DFT results

| Crystal | Symmetry | Case | experimental value | Functional | Remark | Calculated Eg [eV] |
|---|---|---|---|---|---|---|
| RbF | Fm-3m | +1% uniaxial strain along [110] | unstrained RbF (Fm-3m): band gap 10.4 eV | GW (G0W0 from PBE) | - | 9.28 |
| RuFe | #65 | - | - | optB88-vdW | - | 0.00 |
| In₅Al₂SbAs₆ | #44 | - | - | PBE0 | - | 1.15 |
| Ba₂ZrPbO₆ | #225 | - | - | HSE06@PBE | - | 3.62 |
| YGaN₂ | #156 | - | - | HSEsol | - | 1.98 |
| AlBP₂ | #187 | - | - | HSE06@PBE | - | 1.35 |
| ordered Ga₀.₅Al₁.₅S₃ | #8 | - | - | HSE06@PBE | - | 2.65 |
| MnFe₂Co₂ | #69 | +2.25% biaxial strain in the (001) plane | - | DFT-PBEsol | - | 0.00 |
| La₂O₃ | #115 | - | La2O3 (P-3m1): band gap 5.5 eV (optical edge) | DFT-PBEsol | - | 2.17 |
| K₅NaTe₃ | #189 | - | - | vdW-DF2 | - | 0.75 |
| ScVCd | #107 | - | - | DFT-r2SCAN | - | 0.00 |
| Zn4SSe2Te | Pmm2 | - | - | DFT-PBE | - | 1.14 |
| ScGe2TaO6 | Fm-3m | - | - | DFT-HSE06 | - | 2.76 |
| ordered Cd₀.₅Hg₀.₅Se₀.₅Te₀.₅ | #25 | -2% biaxial strain in the (001) plane | - | PBEsol+SOC | doubtful: so small a gap may close between the k-points | 0.03 |
| ordered AlP₀.₇₅As₀.₂₅ | #38 | - | - | RPBE+D3 | - | 1.45 |
| ordered Sn₀.₃₇₅Ge₀.₆₂₅Se₀.₈₇₅Te₀.₁₂₅ | #6 | +5.4% shear strain between [100] and [010] | - | MS2 | - | 0.58 |
| wurtz-stannite AgCd₂GaS₄ | - | - | band gap 2.28 eV (single crystal, 297 K, optical absorption edge) | B3LYP | - | 2.54 |
| pyrochlore Sc₂Si₂O₇ | #227 | at 6 GPa | - | DFT-PBE | - | 3.94 |
| Ru₂CoAgAl₄ | #166 | - | - | rSCAN | - | 0.00 |
| ordered Sc₀.₅Ga₀.₅N | #156 | on the lattice of AlGaN2 | - | DFT-PBE | - | 3.02 |
| triclinic NiV₂O₆ | - | +2% uniaxial strain along [001] | - | PBEsol0 | - | 3.57 |
| low cristobalite (SiO₂) | - | -1.5% uniaxial strain along [001], other dimensions held | unstrained SiO2 (quartz, P3121): band gap 9.0 eV (approximate) | HSE06@PBE | - | 7.33 |
| TiO2-II | Pbcn | - | TiO2 (Pbcn): band gap 3.18 eV (powder, nanostructure, valence-loss EELS and UV-VIS diffuse reflectance) | PBE0 | - | 4.85 |
| TiSi₂O₆ | #5 | on the lattice of SnSi2O6 | - | revPBE | - | 4.23 |
| Ta₄GeC₃ | #215 | - | - | revTPSS | - | 0.00 |
| GeSb₂S₄ | #160 | at 3 GPa | - | r2SCAN+rVV10 | - | 0.21 |
| CaZrO₃ | #156 | +1% biaxial strain in the (0001) plane | - | DFT (LDA) | - | 3.54 |
| Ta3NbS7Se | P3m1 | - | - | DFT (LDA) | - | 0.00 |
| GaInO₃ | #161 | +3% biaxial strain in the (0001) plane, other dimensions held | unstrained GaInO3 (β-Ga2O3 type, C2/m): band gap 3.3 eV (approximate) | HSE06@PBE | - | 2.40 |
| ordered HfS₁.₅Se₀.₅ | #156 | on the lattice of Mo2S3Se | - | DFT-PBEsol | - | 0.00 |
| RhAl₅ | #167 | - | - | DFT-r2SCAN | - | 0.00 |
| LiBaP | #189 | +2.4% biaxial strain in the (0001) plane, other dimensions held | - | DFT-HSE06 | - | 1.43 |